DFT results

[r²SCAN+D4] ZnWO2Cl4 in I-4m2: net moment = 0.00 μB/atom
[PBEsol with the coupling to phonons] LaThBeSi3 in Pmm2: Sommerfeld coefficient γ = 8.30 mJ/(mol K²)
[r²SCAN] TaSbAs in C2/m: volume = 20.6 Å³/atom
[r²SCAN] Fe2N in P-3m1: largest atomic moment = 3.00 μB, magnetisation = 0.00 T, size of the spin polarisation at Fermi level = 0.0 %, lead of parallel spins over the best other order = -74 meV per magnetic atom; vs measured: Fe2N (Pbcn): ordered moment = 0.06 μB (for Fe, average moment per Fe); Fe2N (ζ, Pbcn): saturation moment per atom = 0.033 μB (0 K)